{"formula": "trigonal MoNbCSn", "sg": "P-3m1", "xc": "HSE06", "calculated band gap [eV]": 0.00}
{"formula": "rhombohedral AlCoO3", "sg": "R-3", "xc": "SOGGA", "calculated band gap [eV]": 1.16}
{"formula": "hexagonal YHBrI", "sg": "P63mc", "case": "at 3 gigapascals", "xc": "GW (G₀W₀@HSE06)", "calculated band gap [eV]": 4.88}
{"formula": "cubic YAgMgCa", "sg": "F-43m", "case": "uniaxially strained by +1.2% along [110]", "xc": "HSE06", "calculated band gap [eV]": 0.00}
{"formula": "orthorhombic ordered Ga0.75Al0.25Sb", "sg": "Amm2", "xc": "WC", "remark": "doubtful: the gap is so narrow that the bands may be crossed or inverted", "calculated band gap [eV]": 0.07}
{"formula": "CsF3", "sg": "R-3m", "xc": "TASK", "calculated band gap [eV]": 3.20}
{"formula": "monoclinic AuKCsP", "sg": "P21/m", "xc": "HSE06", "calculated band gap [eV]": 1.38}
{"formula": "wurtzite ZnO", "sg": "P63mc", "case": "+1% uniaxial strain along [11-20]", "xc": "LDA (VWN)", "calculated band gap [eV]": 0.74, "observed": "unstrained ZnO (adamantine, P63mc): band gap 3.3 eV (300 K)"}
{"formula": "WRuCu2", "sg": "I4/mmm", "xc": "HSE06", "calculated band gap [eV]": 0.00}
{"formula": "orthorhombic gallium monosulfide", "sg": "Pnnm", "case": "uniaxially strained by +2% along [100]", "xc": "RS-DDH", "calculated band gap [eV]": 2.68, "observed": "unstrained GaS (beta polytype, hexagonal, P63/mmc): band gap 2.59 eV (77 K)"}
{"formula": "orthorhombic ZnCu2Y2", "sg": "Immm", "xc": "HSE03", "calculated band gap [eV]": 0.00}
{"formula": "rhombohedral CrZnF6", "sg": "R-3", "case": "uniaxially strained by +2.4% along [0001]", "xc": "HISS", "calculated band gap [eV]": 4.50}
{"formula": "tetragonal ordered Sr0.25Ba0.75S", "sg": "P4/mmm", "xc": "LDA", "calculated band gap [eV]": 1.98}
{"formula": "tetragonal TlRbCs2Cl4", "sg": "I4/mmm", "case": "uniaxially strained by +2% along [001]", "xc": "HSE06", "calculated band gap [eV]": 4.98}
{"formula": "ZrRuRhGa", "sg": "F-43m", "case": "+3.38% shear strain between [110] and [001]", "xc": "HSE06", "calculated band gap [eV]": 0.00}
{"formula": "tetragonal ordered YTiSn0.75Ge0.25", "sg": "I4mm", "xc": "HSE03", "calculated band gap [eV]": 0.00}
{"formula": "rhombohedral ordered In0.5Al0.5N", "sg": "R3m", "case": "(10-10) plane strained biaxially by +0.8%", "xc": "evGW0@r2SCAN", "calculated band gap [eV]": 1.81, "observed": "In0.5Al0.5N (alloy, wurtzite, P63mc): optical gap 2.56 eV (film, sputtered on sapphire, degenerate n-type 10^20-10^21 cm-3, Burstein-Moss shifted)"}
{"formula": "trigonal CsGeSbI6", "sg": "P312", "case": "at 4 gigapascals", "xc": "PBE0", "calculated band gap [eV]": 3.32}
{"formula": "Cd5S3Te2", "sg": "I-4m2", "xc": "r²SCAN", "calculated band gap [eV]": 0.94, "observed": "CdS0.6Te0.4 (alloy): optical gap 1.54 eV (film, direct allowed transition, Tauc plot)"}
{"formula": "orthorhombic BiIn2SbS6", "sg": "Pmn21", "case": "(100) plane strained biaxially by -0.75%", "xc": "evGW@r2SCAN", "calculated band gap [eV]": 2.51}
{"formula": "orthorhombic ordered Mg0.4Cd0.6S0.4Te0.6", "sg": "Imm2", "xc": "evGW0@r2SCAN", "calculated band gap [eV]": 2.16}
{"formula": "triclinic CdNSe2S", "sg": "P-1", "xc": "HSE06+D3(BJ)", "calculated band gap [eV]": 0.00}
{"formula": "monoclinic Bi6La3SbAs2", "sg": "C2/m", "case": "(010) plane strained biaxially by +0.5%", "xc": "PBEsol", "calculated band gap [eV]": 0.00}
{"formula": "Cd5HgS5Se", "sg": "P3m1", "xc": "HSE06", "calculated band gap [eV]": 1.14}